First-principles data

- CaLaAg4Ge4 (C2/m): PET-OMAD-S (machine-learned potential) (remark: without LO-TO splitting) ω$_{max}$(Γ) 257 1/cm
- CuGa$_{4}$ (#229): PBEsol density of electronic states g(E) within roughly 0.4 eV on either side of the Fermi level 0.391 states/eV per atom, largest normal-mode wavenumber at the simulation cell's Brillouin-zone center 274.3 1/cm
- TiNbGe$_{2}$ (#38): PBEsol formation enthalpy -0.4 eV per atom
- ZrWGe$_{2}$Si$_{2}$ (#5): rSCAN density of electronic states g(E) within roughly 0.2 eV on either side of the Fermi level 0.204 states/eV per atom
- HfZr3 (P63/mmc), +1.6% biaxial strain in the (0001) plane: PW91 density of electronic states g(E) within roughly 0.2 eV on either side of the Fermi level 0.911 states/eV per atom
- Sc2InN3 (P-3m1), +1% uniaxial strain along [0001]: GW (G0W0@PBE) computed band gap 2.0 eV
- Sn$_{3}$Ge$_{3}$As$_{8}$ (#146), -2% [0001] uniaxial strain: PBE (remark: without LO-TO splitting) ω$_{max}$(Γ) 244 1/cm
- zincblende AlP (#216), -4.5% [110] uniaxial strain: PBEsol density ρ 2.409 g/cm3, mean nearest-neighbour distance 2.340 angstrom, shortest Al–neighbor distance in the first coordination shell 2.340 angstrom, distance from aluminum to the furthest atom in its first coordination sphere 2.364 angstrom, strain averaged over the two transverse directions 1.140 % [lab value: unstrained AlP (cubic, F-43m): density = 2.4 g/cm³ (300 K)]
- chalcopyrite CuGaSe$_{2}$, at 4 gigapascals: PBE computed band gap 0.2 eV [lab value: CuGaSe2 (chalcopyrite, I-42d) at ambient pressure: band gap = 1.7 eV (298 K)]
- palmierite-type Ba$_{3}$Nb$_{2}$O$_{8}$: rSCAN computed minimum direct band gap 5.386 eV
- PbMgSSe (#187), lattice parameters set to PbCdSSe values: rev-vdW-DF2 directionally averaged hole effective mass (harmonic mean) 0.581 m0
- LiH (Fm-3m): PBE lattice parameter along the a axis 3.998 angstrom, density ρ 0.826 g/cm3, mean nearest-neighbour distance 1.999 angstrom [lab value: a = 4.085 Å (rock salt, X-ray diffraction), density = 0.8 g/cm³ (rock-salt)]
- SiSn (#221): PBE computed band gap 0.0 eV
- NbAs (#194): r2SCAN formation enthalpy -0.5 eV per atom
- TlTe (#140), (100) plane strained biaxially by -2%: MACE-MPA-0 (machine-learned potential) E$_{strained}$ − E$_{unstrained}$ 2.766 meV atom⁻¹, avg. in-plane stress (+ = tension) -0.592 GPa
- ferroelectric LiNbO$_{3}$: LDA+U (remark: doubtful) m$_{e}$* 1.26 m0
- wurtzite GeC, from an initial WZ structure: r2SCAN computed band gap 2.7 eV
- VWSe$_{4}$, two-dimensional crystal, biaxially strained in plane by +2%: PBEsol density of electronic states g(E) within roughly 0.2 eV on either side of the Fermi level 0.628 states/eV per atom, largest atomic spin magnetic moment 0.000 μ_B, E$_{strained}$ − E$_{unstrained}$ 8.353 meV atom⁻¹, mean in-plane 2D stress (positive = tensile) 2.247 N/m
- L12 Fe$_{3}$Pt (#221), -2% [001] uniaxial strain: PBEsol density of electronic states g(E) within roughly 0.2 eV on either side of the Fermi level 1.149 states/eV per atom, spin polarization P close to the Fermi level -38.46 %, largest atomic spin magnetic moment 2.550 μ_B, E$_{strained}$ − E$_{unstrained}$ 1.058 meV atom⁻¹, tension-positive uniaxial stress -1.232 GPa [lab value: unstrained Fe3Pt (Pm-3m): ordered moment = 2.7 μB (for Fe)]
- HfZrO$_{4}$ (#166): optB86b-vdW directionally averaged hole effective mass (harmonic mean) 0.719 m0
- SrSn$_{2}$ (#191): r2SCAN density ρ 5.431 g/cm3, mean nearest-neighbour distance 3.160 angstrom, lattice parameter along the a axis 5.019 angstrom, cell length c 4.556 angstrom, mean distance d$_{avg}$ of the 3 nearest atoms from the Sn site 2.898 angstrom
- CuZnCl$_{4}$ (#115): PBE+D3 total magnetic moment per atom 0.2 μB per atom
- SnSiSe$_{4}$ (#82): PBE volume 31 A^3/atom
- In$_{2}$GaAlO$_{6}$ (#187), +1.6% [0001] uniaxial strain: LDA computed minimum direct band gap 1.752 eV